Computed values

Q: What does PBEsol give for pyrochlore Sc2Si2O7 (at 2 GPa) (remark: without LO-TO splitting)?
A: The maximum zone-center phonon frequency (no LO-TO splitting) is 868 cm^-1.

Q: What does r2SCAN give for Ta3Ru4Cu in Pmmm (+1.5% uniaxial strain along [001])?
A: The volume is 15.1 Å^3/atom.

Q: What does MACE-MPA-0 (machine-learned potential) give for Pb2Ge2SeTe3 in R-3m, #166?
A: The lowest q = 0 optical phonon frequency ν_opt (minus sign if imaginary) is -70.24 cm^-1.

Q: What does rev-vdW-DF2 give for CaCuO2 in P4/mmm, #123 (+1% uniaxial strain along [100]) (remark: without LO-TO splitting)?
A: The maximum zone-center phonon frequency (no LO-TO splitting) is 606 cm^-1.
When CaCuO2 (infinite-layer, P4/mmm) is measured, the highest zone-centre phonon is 573 cm⁻¹ (film, 300 K, infrared reflectivity).

Q: What does r2SCAN give for LuBrI2 in P2_1/m, #11?
A: The electron band mass is 0.87 m0.

Q: What does PET-OMat-S (machine-learned potential) give for Ba2RuTaO6 in Fm-3m, #225?
A: The bulk modulus B_0 is 162 GPa.

Q: What does r²SCAN+D3(BJ) give for Sc2Ge in P-3m1, #164?
A: The volume is 24.9 Å^3/atom.

Q: What does r2SCAN give for CuAu5 in Cmmm, #65?
A: The volumetric mass density is 17.46 g/cm³, the mean nearest-neighbour (NN) spacing is 2.799 Å, the a is 4.001 Å, the b-axis length is 12.10 Å, the length of lattice vector c is 4.119 Å and the average distance from the Cu site to its 12 nearest neighbors is 2.837 Å.

Q: What does M08-SO give for SrPb5Te6 in C2/m, #12 (at 1.5 GPa)?
A: The calculated band gap is 3.14 eV.

Task: estimate the PBEsol result for KNa2Sb in Fm-3m, #225.
Answer: enthalpy of formation -0.44 eV atom⁻¹

Q: What does r²SCAN+rVV10 give for ordered AlAs0.5Sb0.5 in P3m1, #156 (-1% biaxial strain in the (0001) plane)?
A: The E_strained − E_unstrained is 2.452 meV per atom and the direction-averaged in-plane stress σ_ip (positive for tension) is -1.519 GPa.

Task: estimate the PBEsol result for SnGe4Si7 in P3m1, #156.
Answer: elastic tensor component C44 43.91 GPa, Hill-averaged Poisson ratio 0.256, empirical-model Hv 6.885 GPa, longitudinal wave speed c_L in a polycrystal 6.026 km/s, isotropic aggregate V_S 3.451 km/s and Debye temperature from elastic wave velocities 408.0 K

Q: What does r2SCAN give for Ca2HfZrSbP3 in Pm, #6?
A: The volume is 22.8 Å^3/atom.

Q: What does optB88-vdW give for Ba4P2O in Cmce (+1% biaxial strain in the (001) plane)?
A: The E_strained − E_unstrained is 1.186 meV per atom and the direction-averaged in-plane stress σ_ip (positive for tension) is 0.581 GPa.

Task: estimate the r2SCAN result for Ga3AlN2P2 in Cm, #8 (-0.75% uniaxial strain along [010]).
Answer: calculated band gap 0.36 eV

Q: What does LAK give for BaAg2SnS2Se2 in C2, #5 (+1% biaxial strain in the (001) plane)?
A: The calculated min. direct gap is 1.394 eV.

Task: estimate the r²SCAN+rVV10 result for V2Nb2CN3 in P4mm, #99.
Answer: density of states within about 0.2 eV of the Fermi energy 0.701 states/eV per atom

Task: estimate the DSH result for Fr6Te2SeS in P3, #143.
Answer: calculated band gap 3.27 eV

Task: estimate the LDA result for Mo2S2SeTe in Cm.
Answer: calculated band gap 0.58 eV

Task: estimate the HSE06 result for FeNi5 in P2/m.
Answer: net magnetic moment μ 1.21 μ_B/atom

Q: What does PBEsol give for TiAgAl in P6_3/mmc, #194 (on the lattice of TiPdAl)?
A: The lowest q = 0 optical phonon frequency ν_opt (minus sign if imaginary) is 84.74 cm^-1.

Task: estimate the r²SCAN+SOC result for BaZnGe in P6_3/mmc, #194 (+0.8% biaxial strain in the (0001) plane).
Answer: density of states within about 0.2 eV of the Fermi energy 0.169 states/eV per atom

Q: What does QSGW give for alpha-SnS in Pnma (+3% biaxial strain in the (001) plane)?
A: The calculated band gap is 1.76 eV.
Experiment gives unstrained SnS (orthorhombic (GeS-type, Pnma)) a band gap of 1.16 eV (single crystal, 20 K, x-polarised optical absorption).

Task: estimate the r2SCAN result for D019 MoIr3 (+2.4% biaxial strain in the (11-20) plane).
Answer: lowest q = 0 optical phonon frequency ν_opt (minus sign if imaginary) 91.58 cm^-1

Q: What does r²SCAN+D4 give for Bi2SeO6 in Ccce, #68 (remark: without LO-TO splitting)?
A: The maximum zone-center phonon frequency (no LO-TO splitting) is 864 cm^-1.

Task: estimate the LDA result for Zr3Ti3Ge2Si in P-62m, #189.
Answer: density of states within about 0.4 eV of the Fermi energy 0.770 states/eV per atom

Task: estimate the SevenNet-l3i5 (machine-learned potential) result for HgZn3SeTe3 in Pmm2, #25.
Answer: enthalpy of formation -0.43 eV atom⁻¹

Q: What does vdW-DF3-opt1 give for K2ZnZrS4 in P2/m, #10?
A: The harmonic mean of the directional hole effective masses is 0.582 m0.

Q: What does HSE06 give for Ni2AuSn2 in P3m1, #156 (at 3 GPa)?
A: The lowest q = 0 optical phonon frequency ν_opt (minus sign if imaginary) is 73.26 cm^-1.

Task: estimate the HSE06 result for Zr4CN in Cmmm, #65.
Answer: volume 16.5 Å^3/atom

Task: estimate the r²SCAN+rVV10 result for h-BN in P6_3/mmc, #194 (+1.2% shear strain between [11-20] and [0001]) (remark: doubtful: differences from other cells or methods may come from unequal k-meshes, smearings or other settings; without LO-TO splitting).
Answer: maximum zone-center phonon frequency (no LO-TO splitting) 1371 cm^-1
When unstrained BN (hexagonal, AA' stacking, P63/mmc) is measured, the highest zone-centre phonon is 1367 cm⁻¹ (infrared spectroscopy).

Q: What does WC give for ZrInZn2 in I-4m2?
A: The density of states within about 0.2 eV of the Fermi energy is 0.765 states/eV per atom and the average electron speed at the Fermi level is 4.369 10⁵ m/s.